{"compound": "LiTaCoGa", "space_group": "F-43m, No. 216", "system": "Nb-for-Ta substitution, on 1 of 8 sublattice sites", "method": "PBEsol", "energy of substitution [eV]": -0.10}
{"compound": "Cs2Ca2PAs", "space_group": "P4mm", "system": "La substituting for Ca, 1 in 8", "method": "r2SCAN+D4", "remark": "doubtful", "total spin moment per cell [μ_B]": 0.000, "largest atomic spin magnetic moment [μ_B]": 0.000}
{"compound": "LaCo2Zn5", "space_group": "Immm", "method": "HSE06", "remark": "doubtful: it includes the strain energy of another functional's geometry", "ΔEf [eV per atom]": 0.05}
{"compound": "Y12Ni6Sn", "space_group": "Im-3", "method": "HSE06", "DOS near EF (about ±0.4 eV) [states/eV per atom]": 0.646}
{"compound": "Cd2ZnSe3 (110) surface", "space_group": "Cmc21, No. 36", "system": "thickness t = 8.2 Å", "method": "r2SCAN", "ionization energy [eV]": 6.09}
{"compound": "ZrPdAg", "space_group": "P63/mmc", "method": "SOGGA", "computed VBM–CBM gap [eV]": 0.00}
{"compound": "K2CdSnS4 (100) surface", "space_group": "I-4, No. 82", "system": "thickness t = 7.2 Å", "method": "LDA", "remark": "doubtful: it includes the strain energy of another functional's geometry", "surface energy per unit area [J m-2]": 0.35}
{"compound": "hexagonal indium zinc sulfide", "space_group": "P63mc, No. 186", "system": "2D sheet, 2 monolayers", "measured": "ZnIn2S4 (P63mc): band gap = 2.98 eV (nanostructure, 4 layers, micro-absorption edge)", "method": "LDA", "computed VBM–CBM gap [eV]": 0.00}
{"compound": "scheelite-type barium molybdate(VI)", "space_group": "I41/a, No. 88", "system": "(001)-oriented surface, thickness t = 6.3 Å", "method": "MACE-MPA-0 (machine-learned potential)", "surface energy per unit area [J m-2]": 0.38}
{"compound": "β′-MoO3", "space_group": "P21/c", "system": "Co substituting for Mo (site 1 of 2), 1 in 8", "method": "PBEsol+DMFT", "largest local d moment surviving at long times in the paramagnet [μ_B]": 2.193, "largest equal-time local magnetic moment of any d shell [μ_B]": 2.572}
{"compound": "BaCaPb (101) surface", "space_group": "P4/nmm, No. 129", "system": "thickness t = 17.8 Å", "method": "HSE06", "remark": "doubtful: the gap is so narrow that the bands may be crossed or inverted", "computed VBM–CBM gap [eV]": 0.06}
{"compound": "YFBr2", "space_group": "Immm, No. 71", "system": "2D sheet, 4 monolayers", "method": "HSE06+D3", "ionization energy [eV]": 8.30}